DFT (PBEsol) run on cubic VIr in #221 finished: volume per atom = 13.8 Å³/atom [experiment: VIr (P4/mmm): volume = 13.79 Å³/atom (diffraction)]
r2SCAN meta-GGA run on orthorhombic Sc3AlO in #47, on the lattice of Sc3InO finished: nearest-neighbor distance averaged over all atoms = 2.397 Å, avg. NN distance at the Al site (12 neighbors) = 3.179 Å
DFT (PBEsol) run on tetragonal ordered Cs0.5Rb1.5Te in #115 (remark: without LO-TO splitting) finished: highest optical phonon frequency at Γ = 85 cm-1
r2SCAN meta-GGA run on monoclinic Zr2VCN in #5 finished: E_f = -1.01 eV atom⁻¹